Q: What does r2SCAN+D3(BJ)+SOC give for alpha-arsenic telluride [C2/m] (-3% uniaxial strain along [001])?
A: The volume per atom is 29 Å3/atom.
As measured, unstrained As2Te3 (C2/m) has a volume of 28.35 Å³/atom (300 K, diffraction).

Q: What does MS1 give for NaLi<sub>2</sub>S<sub>9</sub> [Imm2]?
A: The density of states within about 0.4 eV of the Fermi energy is 0.182 states/eV per atom.

Task: estimate the r2SCAN result for Ru<sub>2</sub>RhNiAl<sub>4</sub> [Pmm2] (-2% uniaxial strain along [100]).
Answer: resistivity ρ at 300 K 5 μΩ-cm

Task: estimate the HSE06 result for NaLi<sub>2</sub>BiCl<sub>6</sub> [R3].
Answer: theoretical direct gap E<sub>g</sub>,dir 5.010 eV

Q: What does PET-MAD-S 1.6 (machine-learned potential) give for Sn<sub>2</sub>HfGeAs<sub>4</sub> [Cm]?
A: The lowest optical-branch frequency at the BZ center (negative for an imaginary mode) is -44.91 1/cm.

Q: What does PET-OMAD-S (machine-learned potential) give for CaAgSb [P63mc]?
A: The ΔE<sub>f</sub> is -0.7 eV per atom.

Task: estimate the MS0 result for BeO [P42/mnm] (-1% uniaxial strain along [110]).
Answer: energy relative to the unstrained structure 0.908 meV atom⁻¹ and uniaxial normal stress (compression negative) -3.672 GPa

Task: estimate the MACE-MPA-0 (machine-learned potential) result for AgIn2BiS2 [I-4m2].
Answer: ΔE<sub>f</sub> -0.2 eV per atom

Task: estimate the PBEsol+U result for Ti3C [R-3c].
Answer: density of states within about 0.2 eV of the Fermi energy 0.603 states/eV per atom

Q: What does PBEsol give for Pb3S2Se [P-3m1]?
A: The theoretical band-gap energy is 0.2 eV.

Task: estimate the PBEsol result for Cd4Se3O [P-43m].
Answer: volume per atom 25 Å3/atom

Q: What does HSE06 give for Mg3Hg3Se2S4 [Cm]?
A: The theoretical direct gap E<sub>g</sub>,dir is 1.841 eV.